Simulation summary

When TiC on 1.8 nm HfO2 and 0.7 nm SiO2, oxygen plane with 3 N, contact plane with 4 Al, second plane with 2 B is calculated with PBEsol interface line-up with HSE06 oxide band edges, the EWF is 4.41 eV.
When 1.15 µm of GaAs, doped to 1e15 cm⁻³ is calculated with DFT-PBEsol, the energy above the parent binary compounds is 0.0 meV per atom.
When Cu3 P4 Ti2 in #6 is calculated with DFT-r2SCAN, the crystallographic density Dx is 4.98 g cm⁻³, the decomposition energy ΔEd (compound minus competing phases) is 56 meV per atom, the atomization energy per atom is 4.45 eV/atom and the DOS(EF) is 0.25 per eV per atom.
We ran RPBE on a P5 Tc1 W4(10-13) slab in #187 and found that its ΔE_ads of undissociated N2 at the RPBE level is -1.01 eV.
When MoTe2–MoSe2 alloy (10% MoSe2) doped with Nb to 10^20.2 cm⁻³, grown at 800 °C, anion share 0.6 and a hydrogen partial pressure of 10^−0.5 bar, with a post-growth anneal at 650 °C is calculated with VASP (PBEsol with hybrid band edges), the base-10 logarithm of the hole concentration per cm³ is 19.64, the thermal ionisation energy of the acceptor is 0.114 eV, the common logarithm of the solubility per cubic centimeter is 21.06 and the supersaturation (μ − μ_sat) is -0.354 eV.
We ran DFT-r2SCAN on interstitial H (H(i)) in perovskite-type LaRh3B and found that its binding energy (BE) of one additional H atom is 0.06 eV and its relaxation volume of one H interstitial is 3.1 Å^3.
We ran r²SCAN+rVV10 on Na2CoIrS4 in C2/m and found that its mean atomic volume is 17 A^3/atom.
When a Pt2 Sn1 Zr1(111) slab in #225 is calculated with DFT-r2SCAN, the workfunction is 4.6 eV.
When columbite TiO2 is calculated with DFT-r2SCAN, the crystallographic density Dx is 4.33 g cm⁻³, the decomposition energy ΔEd (compound minus competing phases) is 8 meV per atom and the atomization energy per atom is 6.76 eV/atom. Experimentally, it has a density of 4350 kg/m³ (α-PbO2 type, orthorhombic, theoretical (X-ray) density). Experimentally, TiO2 (rutile, P42/mnm) has a cohesive energy of 6.6 eV per atom.
We ran a learned potential, which relaxed it where DFT didn't on Al2 Ge1 O6 Sr1 in #5 and found that its V (MLIP-relaxed) is 11.38 A^3/atom, its energy of formation from structural optimisation using only a machine-learning force field is -3.057 eV/atom and its distance to the convex hull for the structure optimised solely with a machine-learnt potential is 27 meV per atom.
When Pd1 Re1 in #187 is calculated with r²SCAN+rVV10, the net magnetic moment μ is 0.0 μB per atom.
When Zr4P5Se3 in P4mm is calculated with the RPA on formation and cohesion (on r²SCAN's orbitals), the cohesive energy in the random-phase approximation is 5.16 eV/atom.
When Ba1 P1 Pt1 in #198 is calculated with DFT-r2SCAN, the crystallographic density Dx is 8.51 g cm⁻³, the decomposition energy ΔEd (compound minus competing phases) is -142 meV per atom, the atomization energy per atom is 4.96 eV/atom and the DOS(EF) is 0.31 per eV per atom.
We ran DFT-PBE on a Co3 Ni6 S8(10-11) slab in #166 (treated as non-magnetic) and found that its surface energy σ is 0.6 J m-2.
When an Al1 La1 Ni1(20-21) slab in #189 (treated as non-magnetic) is calculated with DFT-r2SCAN, the surface energy σ is 1.1 J m-2.
When the (0001) surface of ThZr2W3Re3 in P-3m1 is calculated with DFT-r2SCAN, the workfunction is 2.5 eV.
We ran DFT-r2SCAN on Cu1 Ho1 Si1 in #194 and found that its mean atomic volume is 18 A^3/atom. Experimentally, it has a volume of 18.17 Å³/atom (diffraction).
We ran DFT-r2SCAN on Cd1 K4 Mg1 O4 in #23 and found that its mean atomic volume is 18 A^3/atom.
We ran DFT-HSE06 on I1 Sb1 Sr2 in #166 and found that its theoretical smallest direct gap is 2.02 eV.
We ran DFT-r2SCAN on Co1 Mn2 Sb2 V1 in #115 and found that its max. atomic moment is 3.81 Bohr magnetons, its volume magnetization μ0M is 0.00 T and its Fermi-level spin polarization magnitude is 0.0 %.
We ran VASP (PBEsol with hybrid band edges) on 800 °C-grown GaAs + 10% GaP alloy (anion share 0.9, Be dopant at 10^18.3 atoms/cm³) and found that its base-10 logarithm of the hole concentration per cm³ is 18.28, its log₁₀ of the concentration of compensating charges in cm⁻³ is 16.94, its common logarithm of the solubility per cubic centimeter is 19.82 and its supersaturation (μ − μ_sat) is -0.639 eV.
When Mo in the Cu matrix at −0.8 GPa and a temperature of 380 °C is calculated with our DFT code (LDA) (remark: positive pressure is hydrostatic tension), the solute-vacancy binding energy Eb is 0.0289 eV, the barrier for the solute jump into a neighboring vacancy is 0.854 eV, the solute relaxation volume is 5.84 Å^3 and the base-10 logarithm of the solute diffusivity D in cm²/s is -19.37.
When WS2: monolayer WS2 with 3 W removed, structure 7a314e is calculated with DFT-r2SCAN, the relative energy (starting structure = 0) is -1.53 eV.
When SiH3F is calculated with our DFT code (PBE-D3), the lattice energy E_latt is 31.3 kJ mol⁻¹, the molar volume Vm is 38.3 cm³/mol and the mass per unit volume is 1.31 g cm⁻³.
We ran DFT-r2SCAN on Si: silicon with 1 As and 1 Sb added, and 3 Si removed, in charge state −1, structure 8d05f1 and found that its relative energy (starting structure = 0) is -1.06 eV.
We ran HSE06+D3 on Ag1 Br1 Se1 Tl2 in #62 and found that its mean atomic volume is 29 A^3/atom.
We ran DFT-r2SCAN on ZnGa8As9 in I-4m2 and found that its E_form is -0.4 eV/atom.
When a La1 Pt1(211) slab in #221 is calculated with DFT-r2SCAN, the workfunction is 2.7 eV.
We ran our DFT code (PBE) on Pd Σ11(113) with B and Y and found that its interfacial energy of the grain boundary is -0.010 J m-2, its solute embrittlement potency (EP) is -0.072 eV per solute and its grain-boundary expansion eGB is 0.829 angstrom.
We ran r²SCAN+rVV10 on Li1 Rb1 S1 in #129 and found that its crystallographic density Dx is 2.99 g cm⁻³, its decomposition energy ΔEd (compound minus competing phases) is -43 meV per atom and its atomization energy per atom is 3.25 eV/atom.
We ran DFT-r2SCAN on C1 Fe2 P1 Zr1 in #63 and found that its E_form is -0.6 eV/atom.
We ran PET-MAD corrected by r²SCAN, by classical dynamics on Cu6Ga4S9 in P1 (element: Cu, temperature: 600, vacancies: 0) and found that its log Dtr (or upper bound) for Cu in the ideal lattice at T = 600 K is -5.79 log₁₀ of cm²/s, its log₁₀ Cu-ion conductivity (or upper bound) of the defect-free crystal at 600 K from MD with a DFT-corrected potential is -0.98 S/cm and its activation energy of copper self-diffusion in the defect-free crystal from molecular dynamics with a DFT-corrected interatomic potential is 0.22 eV.